Computed values

In$_{2}$Sb$_{2}$Se$_{3}$Te$_{3}$ [#12], free-standing 2D crystal, 2-layer slab / DFT (LDA) / calculated energy gap: 0.43 eV
(010) Ag$_{2}$SiTe$_{3}$ surface [#44], slab thickness = 6.5 Å / mBEEF / calculated energy gap: 0.00 eV
MgInBi [Pnma], (010) surface, 10.0 Å film / hybrid DFT (HSE06) / calculated energy gap: 0.00 eV
Ti$_{2}$NbTe$_{5}$Se [#8] / rVV10 / calculated energy gap: 0.00 eV
(11$\bar{2}$0) Al$_{4}$CuNi$_{2}$ surface [#166], slab thickness = 6.1 Å / optB88-vdW / calculated energy gap: 0.00 eV
(100) Ni$_{2}$CeAs$_{2}$ surface [#129], slab thickness = 4.2 Å / optPBE-vdW / calculated energy gap: 0.00 eV
(110) ZnIr$_{5}$W$_{4}$ surface [#123], slab thickness = 7.8 Å / r2SCAN+SOC / calculated energy gap: 0.00 eV
(11$\bar{2}$0) Hf$_{2}$CBi surface [#194], slab thickness = 8.5 Å / AM05 / calculated energy gap: 0.00 eV
SnTe5 [P2/m] / DFT (LDA) / calculated energy gap: 0.00 eV
Au$_{4}$YLa, (101)-cut slab, ca. 10 Å thick, outermost gold exchanged for silver / HSEsol+SOC / calculated energy gap: 0.00 eV
(010) Ir$_{2}$Sr$_{2}$Si surface [#15], slab thickness = 9.2 Å / DFT-PBEsol / calculated energy gap: 0.00 eV
CaAgCuSi2 [I-4m2], (100) surface, 8.2 Å film / DFT (r2SCAN) / calculated energy gap: 0.00 eV
Tl2ZrBr6 [R-3] / hybrid DFT (HSE06) / calculated energy gap: 3.58 eV
α-VAgO$_{3}$ / DFT (r2SCAN) / calculated energy gap: 2.00 eV
(10$\bar{1}$0) InSbTe$_{2}$ surface [#166], slab thickness = 7.7 Å / HISS / calculated energy gap: 0.64 eV
(100) CuBaPS$_{4}$ surface [#82], slab thickness = 10.1 Å / DFT-PBEsol / calculated energy gap: 1.92 eV
Zn$_{2}$Pt$_{2}$Ba [#139] / DFT (r2SCAN) / calculated energy gap: 0.00 eV
Y5SnS4 [I4/m], (100) surface, 13.3 Å film / HSE12s / calculated energy gap: 0.00 eV
(110) VGeO$_{4}$ surface [#109], slab thickness = 8.9 Å / hybrid DFT (HSE06) / calculated energy gap: 2.25 eV
(10$\bar{1}$0) Pt$_{2}$V$_{3}$Nb$_{3}$ surface [#155], slab thickness = 6.1 Å / DFT (r2SCAN) / calculated energy gap: 0.00 eV
Fe$_{2}$La$_{2}$CSi$_{2}$ [#12] / HISS / calculated energy gap: 0.00 eV
CaPdAuAg [I-4m2], (100) surface, 4.2 Å film / HISS / calculated energy gap: 0.00 eV
IrSr$_{2}$ [#225] / DFT-PBEsol / calculated energy gap: 0.00 eV
GaTaO4 [Pnc2] / hybrid DFT (HSE06) / calculated energy gap: 5.12 eV; vs observed: GaTaO4 (P2/c): band gap 4.61 eV (powder, diffuse reflectance)
ZrCuAu$_{2}$Te$_{4}$ [#42] / HSEsol (remark: doubtful: it relaxed to a cell whose proportions differ from the given one's by over 8%) / calculated energy gap: 0.00 eV
Ni$_{2}$PtPdFe$_{3}$ [#2] / HSE03 / calculated energy gap: 0.00 eV
ZnCu$_{2}$Au [#139] / hybrid DFT (HSE06) / calculated energy gap: 0.00 eV
Y3Rh2Au3 [P-62m], (10-10) surface, 6.2 Å film / HISS / calculated energy gap: 0.00 eV
Pt$_{5}$Ti [#10] / DFT-PBEsol / calculated energy gap: 0.00 eV
Al$_{2}$ZnPt$_{3}$Zr$_{3}$ [#38] / HSEsol+SOC / calculated energy gap: 0.00 eV
Sc6O5 [C2/m], (010) surface, 9.4 Å film / hybrid DFT (HSE06) / calculated energy gap: 0.00 eV
In$_{4}$N$_{2}$PAs [#8] / hybrid DFT (HSE06) / calculated energy gap: 0.00 eV